{"compound": "CdMgS2", "space_group": "P3m1", "system": "Ga dopant on a Cd site, 1-in-9 replacement", "method": "HSEsol", "calculated widest gap near the Fermi level [eV]": 2.223, "calculated gap between filled and empty levels [eV]": 0.000, "largest spin moment on one atom [μB]": 0.132}
{"compound": "Ga3In2Sb5", "space_group": "R3m", "system": "neutral Ga-on-Sb antisite defect (site 1 of 5), supercell of 30 atoms", "method": "DFT-PBEsol", "mean outward shift of the defect site's first shell of neighbours [Å]": -0.178, "largest shift of a host atom [Å]": 0.197}
{"compound": "W7Mo", "space_group": "C2/m", "system": "neutral H interstitial, 32-atom cell, Mo-rich", "method": "DFT-r2SCAN", "formation energy [eV]": 0.8}
{"compound": "rutile HfO2(1 0 0) surface", "space_group": "P42/mnm", "system": "thickness t = 4.9 Å", "method": "MACE-MPA-0 (machine-learned potential)", "surface energy [J/m²]": 1.1}
{"compound": "CaHfIrZn", "space_group": "F-43m", "system": "(110) surface, 4.7 Å film", "method": "DFT-PBE", "density of states within about 0.2 eV of the Fermi level [states/eV per atom]": 0.980}
{"compound": "BaS2", "space_group": "C2/c", "system": "(010) surface, 9.6 Å film", "method": "rVV10", "remark": "doubtful: it includes the strain energy of another functional's geometry", "surface energy [J/m²]": 0.7}
{"compound": "1T-FeCl2", "system": "atomically thin sheet, number of layers: 3", "method": "rev-vdW-DF2", "magnetic moment [μB per atom]": 1.3}
{"compound": "TaWGe2Si2", "space_group": "C2/m", "method": "DFT-PBE", "lattice constant a [Å]": 8.854, "lattice constant b [Å]": 3.319, "lattice constant c [Å]": 6.630, "density [g/cm³]": 10.41, "mean distance to the nearest neighbour [Å]": 2.703, "β of the conventional cell [°]": 112.0}
{"compound": "PbSn3O4", "system": "Sb dopant on a Pb site in a sheet, 1-in-4 replacement", "method": "DFT-PBEsol", "lattice constant a [Å]": 5.411, "height between the outermost atoms [Å]": 2.612, "mean distance from the doped site to its 4 nearest neighbours [Å]": 2.090, "change in area per atom [%]": 0.262}
{"compound": "ZrMo3Te8", "space_group": "Pm", "system": "Br substituting for Te (site 3 of 8), 1 in 16", "method": "r²SCAN+D3(BJ)", "density of states within about 0.4 eV of the Fermi level [states/eV per atom]": 0.484}
{"compound": "chalcopyrite ZnSiAs2", "method": "PET-OMAD-S+D3(BJ) (machine-learned potential)", "shear modulus (Hill average) [GPa]": 44.04, "Young's modulus (Hill average) [GPa]": 111.3, "elastic constant C11 [GPa]": 118.3, "elastic constant C12 [GPa]": 59.00, "elastic constant C13 [GPa]": 59.43, "elastic constant C33 [GPa]": 114.4}
{"compound": "Nb2Mo3", "space_group": "C2/m", "method": "rev-vdW-DF2", "volume [Å³ per atom]": 17}
{"compound": "LiMgF3", "space_group": "Cmcm", "method": "PET-MAD-S 1.6 (machine-learned potential)", "volume [Å³ per atom]": 10}
{"compound": "GaAl3As3Bi", "space_group": "R3m", "system": "neutral Ga vacancy, supercell of 32 atoms", "method": "DFT-PBEsol", "remark": "doubtful: the moment doesn't fit the electron count, so bands are partly filled on this k-mesh", "net spin moment of the cell [μB]": 0.778, "largest spin moment on one atom [μB]": 0.062}
{"compound": "ScNbC2", "space_group": "R-3m", "method": "DFT-PBEsol", "lattice constant a [Å]": 3.175, "lattice constant c [Å]": 15.78, "density [g/cm³]": 5.852, "mean distance to the nearest neighbour [Å]": 2.236, "shortest distance between two atoms [Å]": 2.215}
{"compound": "MgZnGe4O10", "space_group": "Amm2", "method": "DFT-r2SCAN", "lattice constant a [Å]": 9.772, "lattice constant b [Å]": 3.584, "lattice constant c [Å]": 9.704}
{"compound": "SnSi3C2Ge2", "space_group": "P3m1", "system": "neutral Ge vacancy (3-fold site), 32-atom supercell, elemental reference states", "method": "DFT-PBE", "remark": "doubtful", "formation energy [eV]": 0.9}
{"compound": "P", "system": "Sb substituting for P in a sheet, 12.5% Sb", "method": "DFT-r2SCAN", "remark": "doubtful", "electron affinity [eV]": 4.3}
{"compound": "SnGe7", "space_group": "R3m", "system": "neutral Sn-on-Ge antisite defect (site 6 of 7), supercell of 32 atoms", "method": "DFT-PBE", "density of states within about 0.4 eV of the Fermi level [states/eV per atom]": 0.070}
{"compound": "beta-Mg2P2O7", "system": "Ge dopant on a P site, 16.7% Ge-doped", "method": "DFT-PBEsol", "lattice constant a [Å]": 6.425, "lattice constant b [Å]": 8.381, "lattice constant c [Å]": 4.605, "mean distance from the doped site to its 4 nearest neighbours [Å]": 1.746, "change in volume per atom [%]": 2.721}
{"compound": "NbSi3C4", "space_group": "P3m1", "system": "Ta dopant on a Nb site, 1-in-4 replacement", "method": "DFT-PBEsol", "substitution energy [eV]": -0.2}
{"compound": "V4GaS8", "space_group": "F-43m", "system": "(001) surface, 14.4 Å film", "method": "PET-OMat-S (machine-learned potential)", "surface energy [J/m²]": 0.3}
{"compound": "ilmenite-type LiTaO3(0001) surface", "system": "thickness t = 14.5 Å", "method": "DFT-PBE", "calculated band gap [eV]": 4.5, "experimental value": "bulk LiTaO3 (R3c): optical gap 4.64 eV (single crystal, optical absorption)"}
{"compound": "ScRuGe(10-10) surface", "space_group": "P-62m", "system": "thickness t = 17.8 Å", "method": "DFT-PBEsol", "work function [eV]": 4.0}
{"compound": "Cu3AgCl4", "space_group": "P-43m", "method": "GFN1-xTB (tight binding)", "transverse speed of sound in a polycrystal [km/s]": 1.569, "elastic Debye temperature [K]": 188.4}
{"compound": "ScAl2InO6", "space_group": "Cm", "method": "SCAN", "volume [Å³ per atom]": 11}
{"compound": "Zn2PI(11-20) surface", "space_group": "R3m", "system": "thickness t = 8.1 Å", "method": "DFT-PBEsol", "calculated band gap [eV]": 1.9}
{"compound": "HgTe", "space_group": "P3221", "system": "(10-10) surface, 11.0 Å film", "method": "DFT-PBE", "electron affinity [eV]": 4.2, "experimental value": "HgTe (F-43m): electron affinity 5.5 eV"}
{"compound": "CdHgTe2(11-20) surface", "space_group": "R3m", "system": "thickness t = 6.9 Å", "method": "WC", "remark": "doubtful: it includes the strain energy of another functional's geometry", "surface energy [J/m²]": 0.3}
{"compound": "WMo2", "space_group": "I4/mmm", "system": "(001) surface, 18.8 Å film", "method": "DFT (LDA)", "work function [eV]": 4.2}
{"compound": "GeSnSi2O8", "space_group": "P3", "method": "DFT-PBE", "formation energy [eV per atom]": -2.1}
{"compound": "CaMg2Sb2(0001) surface", "space_group": "P-3m1", "system": "thickness t = 14.9 Å", "method": "DFT-PBEsol", "surface energy [J/m²]": 0.6}